CuAu-ordered In0.5Ga0.5Sb by PBE (remark: without LO-TO splitting) => highest Γ-point phonon frequency 191 cm⁻¹
Ba2HgGeO5 in Pmm2 by MACE-MPA-0 (machine-learned potential) (remark: without LO-TO splitting) => highest Γ-point phonon frequency 738 cm⁻¹
3C-AlN, -1.6% biaxial strain in the (001) plane by PBEsol => static ε_r 8.4; vs lab value: AlN (F-43m): static permittivity 8.07 (film, from the ellipsometric dielectric function)
RuIr in P4/mmm, +2.25% shear strain between [001] and [110] by PBEsol (remark: without LO-TO splitting) => highest Γ-point phonon frequency 191 cm⁻¹
cubic BP by PBE+D3 => ⟨ε_∞⟩ 9.184, n_∞ (orientational average) 3.031, optical anisotropy Δn (n_e − n_o) 0.000; vs lab value: electronic permittivity 8.2 (zinc-blende), refractive index 3.1 (zincblende, visible range)
Sn4C3Ge in P-4m2 by rSCAN (remark: doubtful: it includes the strain energy of another functional's geometry) => ΔE_f 0.72 eV atom⁻¹
C15 SrPd2 in Fd-3m, on the lattice of SrRh2 by revPBE => density of states within about 0.2 eV of the Fermi energy 0.442 states/eV per atom
ordered InAs0.5P0.5 in P-4m2 by PBE => a 4.294 Å, lattice parameter c 6.076 Å, theoretical density 4.973 g/cm³, ⟨d_NN⟩ 2.615 Å, distance from phosphorus to the closest atom in its first coordination shell 2.600 Å, maximum distance from P to its first-shell neighbors 2.600 Å
NaBiTe2 in I41/amd, +4.5% shear strain between [110] and [001] by PBEsol (remark: doubtful: the cells may differ in a second way, such as a distortion that only some of them made, so their differences needn't come from the stated change) => E(ε) − E(0) 1.328 meV per atom, τ 0.388 GPa
Y3Ni6Al2 in Im-3m by PBE => volume per atom 16.1 Å³/atom; vs lab value: volume 16.10 Å³/atom (diffraction)
HfSe2 in I-42d by PBEsol (remark: doubtful: it relaxed to a cell whose proportions differ from the given one's by over 8%) => bulk modulus 15 GPa
Sn2GeSi in C2/m by PET-OMAD-S (machine-learned potential) => volume per atom 27.6 Å³/atom
KScSn2O6 in Pmm2 by MACE-MPA-0 (machine-learned potential) (remark: without LO-TO splitting) => highest Γ-point phonon frequency 696 cm⁻¹
ordered W0.5Mo2.5CrN4 in Cm by PBE => density of states within about 0.4 eV of the Fermi energy 0.459 states/eV per atom
Ru2Ni in C2/m, -0.5% biaxial strain in the (001) plane by MACE-MPA-0 (machine-learned potential) => E(ε) − E(0) 0.968 meV per atom, average in-plane stress (tensile positive) -2.411 GPa
MnP-type FeAs in Pnma by revPBE => magnetic moment per atom 0.00 Bohr magnetons per atom